DFT results

Hf2N (hafnium nitride) in P42/mnm, dilute solid solution of germanium | DFT (r2SCAN) | heat of solution of Ge: 1.18 eV | heat of solution of Ge at saturation: 3.09 eV | change of volume by one atom of Ge: 20.8 Å³
HfNbC (hafnium niobium carbide) in Pmn21, dilute solid solution of indium | DFT (r2SCAN) | heat of solution of In on Hf's site: 2.68 eV | heat of solution of In on Hf's site at saturation: 3.46 eV | change of volume by one atom of In on Hf's site: -0.6 Å³ | binding energy of In on Hf's site with a vacancy: 1.51 eV
wolframite-type MgWO4 | r2SCAN+U | mean linear thermal expansion at 300 K in the full quasi-harmonic approximation by r2SCAN+U: 7.8 10⁻⁶/K | share of the positive part of the expansion at 300 K that modes with a negative Grüneisen parameter cancel, by r2SCAN+U: 0.00 %; vs measured: linear thermal expansion coefficient = 8.26 10⁻⁶/K (along b, 303 to 873 K, high-temperature powder XRD)
Sr3Nb2O8 (strontium niobium oxide) in R-3m | HSEsol | energy of formation: -3.0 eV/atom
BaZnBe2O4 (barium zinc beryllium oxide) in P-62c | DFT (r2SCAN) | net moment: 0.0 μB/atom
MnFe3Al4 intermetallic in I4/mmm | DFT (r2SCAN) | spin polarisation of the current, negative for the minority spin: -27 % | lowest plasma frequency of any direction: 3.25 eV | highest plasma frequency of any direction: 3.38 eV | resistivity times mean free path: 16.8 10⁻¹⁶ Ω m² | resistivity times mean free path, along the best axis: 16.7 10⁻¹⁶ Ω m² | resistivity times mean free path, along the worst axis: 16.9 10⁻¹⁶ Ω m²
NaIn3As2Se2(001) surface in P-4m2 | r2SCAN+rVV10 | ionization energy: 3.3 eV
Sr16Y7AlTa8O48 in I4/m | hybrid DFT (HSE06) | computed band gap: 5.3 eV
CuSi8As8S7 in P1 | r2SCAN+rVV10 | energy of formation: -0.2 eV/atom
InAl2Sb3 (indium aluminum antimonide) in Cc | DFT (r2SCAN) | electronic permittivity by r2SCAN: 11.30
alpha′-Ga2S3(110) surface in Cc | DFT (r2SCAN) (remark: may be polar) | surface energy: 0.5 J/m2
GaGeSe in R-3m | hybrid DFT (HSE06) | computed least direct gap: 1.04 eV
Hf3P in I-4 | DFT (r2SCAN) | elongation of the equilibrium shape: 1.02 | flatness of the equilibrium shape: 1 | share of the equilibrium shape on its main form of face: 12 % | mean surface energy of the equilibrium shape: 2.07 J/m² | formation energy of a 5 nm particle: -0.550 eV per atom | sphericity of the equilibrium shape: 0.99
Ni7PtSi8 (nickel platinum silicide) in P-1 | DFT (r2SCAN) | density: 6.99 g/cm³ | energy above competing phases: 6 meV/atom | cohesive energy: 5.22 eV/atom | states at Fermi level: 0.27 per eV per atom
CrTe5 in P2/m | DFT (r2SCAN) | energy of formation: -0.1 eV/atom
CuMn2Te4 (copper manganese telluride) in Fd-3m | DFT (r2SCAN) | energy of formation: -0.4 eV/atom
LaIn3Al8Sb12 (lanthanum indium aluminum antimonide) in P1, (101) slab | DFT (r2SCAN) | surface energy: 0.5 J/m2
Cd3TeS2 in Fdd2 | r2SCAN+rVV10 | energy of the cheapest swap of two unlike atoms: 3.88 eV
ferroelectric LiTaO3(11-26) surface | r2SCAN+rVV10 | surface energy: 1.7 J/m2
KOs2O6 (potassium osmium oxide) in P-1, (101) slab | r2SCAN+rVV10 | work function: 4.5 eV
CuNbTe2 in P21/m | DFT (r2SCAN) | bulk modulus: 70 GPa
PtTe2 in R-3m, no spin | r2SCAN+D4 | energy of formation: -0.4 eV/atom; vs measured: PtTe2 (P-3m1): formation enthalpy = -14 kcal/mol, or -0.202 eV/atom (298 K)
CsSmO2 (cesium samarium oxide) in P63/mmc | DFT (r2SCAN) | energy of formation: -2.8 eV/atom
TmMoO4 (thulium molybdenum oxide) in C2/c | DFT (r2SCAN) | density: 7.76 g/cm³ | energy above competing phases: 12 meV/atom
phenakite-type Be2GeO4, neutral O-site vacancy, O-rich growth conditions | DFT (r2SCAN) | defect formation energy: 4.7 eV
Ag2HgGeTeS3 in Cm | r2SCAN+rVV10 | net moment: 0.0 μB/atom
Tl2GeTeO6 in R3, interstitial N atom | the study of a defect in DD-RSH-CAM (with r2SCAN+rVV10's lattice and size correction) | defect's donor level by DD-RSH-CAM, below the conduction-band bottom: 3.49 eV | defect's acceptor level by DD-RSH-CAM, above the valence-band top: 2.23 eV | defect's deepest level by DD-RSH-CAM, from the nearer band edge: 1.74 eV
LaNi3Zn2 intermetallic in P6/mmm | DFT (r2SCAN) | density: 8.10 g/cm³ | energy above competing phases: 30 meV/atom | cohesive energy: 3.81 eV/atom | states at Fermi level: 0.47 per eV per atom
SrMg8Zn4 in I4/mmm, (111) surface | DFT (r2SCAN) | surface energy: 0.8 J/m2
GeSeCl2 in Pnna | r2SCAN+rVV10 | net moment: 0.0 μB/atom
AgGa5Te8 (silver gallium telluride) in P-42m | DFT (r2SCAN) | electronic permittivity by r2SCAN: 10.03
Nb5Re intermetallic in Cmmm | DFT (r2SCAN) | computed band gap: 0.0 eV